## WMoO6 (P21/m)
rVV10 results
remark: without LO-TO splitting
ω_max(Γ): 1012 cm⁻¹

## BaPtSn (No. 187)
PBE results
near-Fermi-level density of states (DOS, window half-width ≈ 0.2 eV): 0.830 states/eV per atom
average band velocity magnitude at EF: 4.146 10⁵ m/s

## ScInO3 (I4/mcm)
PBEsol results
calculated E_gap: 1.4 eV

## Sc8O8STe3 (P4/mmm)
MACE-MPA-0 (machine-learned potential) results
mean atomic volume: 16 Å³ per atom

## MgO
r²SCAN+rVV10 results
hole effective mass mh* harmonically averaged over directions: 0.890 m_e

## cubic CdF₂, pressurized to 4 GPa
PBEsol results
me*: 0.37 m_e
measured: CdF2 (Fm-3m) at ambient pressure: electron mass = 0.4 m_e

## GaN₄Sc₂Y (No. 12)
PET-MAD-S 1.6 (machine-learned potential) results
lowest q = 0 optical phonon frequency ν_opt (minus sign if imaginary): -96.27 cm⁻¹

## ordered MoS₀.₂₅Se₁.₇₅ (No. 156), (0001)-plane biaxial strain: +1%, cell clamped out of plane
LDA results
hole effective mass mh* harmonically averaged over directions: 0.955 m_e

## ZrV2W3 (Cmmm)
LDA (VWN) results
near-Fermi-level density of states (DOS, window half-width ≈ 0.2 eV): 0.902 states/eV per atom

## behierite (BO₄Ta)
HSE06@PBE results
calculated Eg^dir: 5.671 eV

## ordered Si₀.₅Ge₀.₅ (No. 160)
PBEsol results
mean atomic volume: 21 Å³ per atom

## NiSi₈Ti₇ (No. 8), (001)-plane biaxial strain: -4.5%, cell clamped out of plane
SevenNet-l3i5 (machine-learned potential) results
strain energy Es: 73.49 meV per atom
average in-plane stress (σxx + σyy)/2 (tensile > 0): -19.71 GPa

## Bi₂O₂Se (No. 139), uniaxial ε_[001] = +1.5%, ε⊥ = 0
PBE results
strain energy Es: 1.199 meV per atom
uniaxial tensile stress (negative in compression): 1.680 GPa

## Ge₆SSe₃Te₂ (No. 12)
HSE06 results
calculated Eg^dir: 0.261 eV

## ordered Mg₀.₅Cd₀.₅Se (No. 186)
PBE results
density: 4.319 g/cm³
mean NN distance: 2.620 Å
lattice parameter a: 4.322 Å
cell parameter along the c axis: 14.01 Å
⟨d⟩ from the Cd site to its 4 NNs: 2.674 Å

## O₄SiTi (No. 4)
rSCAN results
mean atomic volume: 20 Å³ per atom

## Mg₄O₈TiZr (No. 12), uniaxial strain ε = +3% along [001]
rigid-ion Morse (force field) results
mean atomic volume: 12 Å³ per atom

## MgZnO2 (P3m1), +1.6% uniaxial strain along [0001], other dimensions held
PBE results
mean NN distance: 2.006 Å
minimum first-shell distance around Zn: 2.012 Å
longest Zn–neighbour distance in the first coordination sphere: 2.029 Å

## Mo₅W (No. 12), (100)-plane biaxial strain: +3%
EAM (force field) results
strain energy Es: 40.01 meV per atom
average in-plane stress (σxx + σyy)/2 (tensile > 0): 13.19 GPa

## BiSbTe₃ (No. 11), (001)-plane biaxial strain: +0.5%
HSE03 results
calculated E_gap: 0.3 eV

## CdPbSn (No. 69)
LDA results
mean atomic volume: 26 Å³ per atom

## high quartz (O₂Si), (0001)-plane biaxial strain: -0.8%
HSE06+D3(BJ) results
calculated Eg^dir: 7.662 eV
measured: unstrained O2Si (P42/mnm): optical gap = 8.75 eV (single crystal, 290 K, optical absorption threshold)

## LuO₃Y (No. 156), (0001)-plane biaxial strain: +3%
PBE results
lowest q = 0 optical phonon frequency ν_opt (minus sign if imaginary): 113.9 cm⁻¹
mean high-frequency relative permittivity: 4.505
mean long-wavelength refractive index: 2.122
ne − no: -0.014

## SnSi3O8 (R3m)
PBE results
E_form: -2.1 eV atom⁻¹

## CaCO3 (R3m)
HSE06 results
calculated E_gap: 6.2 eV

## CSi (No. 44), (001)-plane biaxial strain: -1.5%
Tersoff (force field) results
remark: doubtful: it relaxed to a cell whose proportions differ from the given one's by over 8%
mean atomic volume: 10 Å³ per atom
measured: unstrained CSi (R3m): volume = 10.33 Å³/atom (diffraction)

## Hf₃N₈Si₃ (No. 146)
MACE-MPA-0+D3(BJ) (machine-learned potential) results
lowest q = 0 optical phonon frequency ν_opt (minus sign if imaginary): 84.76 cm⁻¹

## HfS₄Sn (No. 164)
LDA results
remark: doubtful: it includes the strain energy of another functional's geometry
E_form: -1.1 eV atom⁻¹

## CuO₃Zn₂ (No. 5)
SevenNet-l3i5 (machine-learned potential) results
E_form: -1.0 eV atom⁻¹

## CuInO2 (P3m1)
PBE results
mean atomic volume: 14 Å³ per atom
measured: CuInO2 (R-3m): volume = 13.60 Å³/atom (diffraction)

## InAlSb2 (R3m)
SevenNet-l3i5 (machine-learned potential) results
E_form: -0.1 eV atom⁻¹

## FeMnNiPt (No. 99)
PBEsol results
E_form: -0.1 eV atom⁻¹